Calculated properties

Ni5Hg (Cmmm) was studied in PBEsol, where its average volume per atom equals 11.8 Å³/atom.
tetragonal Rh3RuHf4 (I4/mmm, no. 139) was studied in r2SCAN, where its average volume per atom equals 17.1 Å³/atom.
In experiments on Ir (Fm-3m), the volume is 14.15 Å³/atom (diffraction). Within MEAM (force field), hexagonal iridium (P6_3/mmc, no. 194) is found to have an average volume per atom of 14.2 Å³/atom.
monoclinic Ga4Ca5SrP8 (C2, no. 5) was studied in PBEsol, where its average volume per atom equals 22.2 Å³/atom.
Experiment gives MoO2 (P42/mnm) a volume of 11.02 Å³/atom (diffraction). Within r2SCAN, rutile MoO2 (P42/mnm) is found to have an average volume per atom of 11.5 Å³/atom.
RbSiH3 (P21/m) was studied in PBEsol, where its average volume per atom equals 17.2 Å³/atom.
Within PBEsol, monoclinic Pb6S5 (C2/m, no. 12) is found to have an average volume per atom of 26.7 Å³/atom.
Within r2SCAN+rVV10, monoclinic Pb4O2SBr2 (C2/m, no. 12) is found to have an average volume per atom of 25.2 Å³/atom.
Within SevenNet-0 (machine-learned potential), PdNi3In6 (P3m1) is found to have an average volume per atom of 18.7 Å³/atom.
Within PBEsol, orthorhombic BiFe2SbO8 (Immm, no. 71) (remark: not the ground state; doubtful) is found to have an average volume per atom of 11.2 Å³/atom.
Within PBEsol, Rh3Sn (Fmmm) (remark: doubtful: it relaxed to a cell whose proportions differ from the given one's by over 8%) is found to have an average volume per atom of 14.9 Å³/atom.
NbVO5 (Pmn21) was studied in r2SCAN+D3(BJ), where its average volume per atom equals 13.0 Å³/atom.
Within PET-OMAD-S (machine-learned potential), rhombohedral Ti3VC3N (R3m, no. 160) is found to have an average volume per atom of 9.4 Å³/atom.
Within r2SCAN, orthorhombic SnAu2SrS4 (I222, no. 23) is found to have an average volume per atom of 25.8 Å³/atom.
Within PET-OMAD-S (machine-learned potential), tetragonal Mg2Sr3 (P4/mmm, no. 123) is found to have an average volume per atom of 38.6 Å³/atom.
cubic GaZnSc2 (Fm-3m, no. 225) was studied in PET-OMat-S (machine-learned potential), where its average volume per atom equals 18.8 Å³/atom.
GaGeS (C2/m) was studied in PET-OMat-S+D3(BJ) (machine-learned potential), where its average volume per atom equals 22.3 Å³/atom.
As measured, MgTiO3 (R-3) has a volume of 10.25 Å³/atom (diffraction). Within HSE06, orthorhombic perovskite magnesium metatitanate (Pnma, no. 62) is found to have an average volume per atom of 9.8 Å³/atom.
Within HSE06, MgPbSnSe3 (P3m1) is found to have an average volume per atom of 25.7 Å³/atom.
In the lab, LiAlH4 (P21/c) shows a volume of 11.47 Å³/atom (diffraction). LiAlH4 (I41/a) was studied in PET-OMAD-S (machine-learned potential), where its average volume per atom equals 8.4 Å³/atom.
Within PBEsol, tetragonal Zn2Hg2MgSe5 (I-4m2, no. 119) is found to have an average volume per atom of 25.6 Å³/atom.
orthorhombic Al2NiCo3Ir2 (Pmmm, no. 47) was studied in MACE-MPA-0 (machine-learned potential), where its average volume per atom equals 12.5 Å³/atom.
Within PBEsol, rhombohedral ordered Mo1.5W0.5O3 (R3, no. 146) is found to have an average volume per atom of 10.4 Å³/atom.
Within PET-OMAD-S+D3(BJ) (machine-learned potential), monoclinic Ga8Te5Se2S (Pm, no. 6) is found to have an average volume per atom of 25.9 Å³/atom.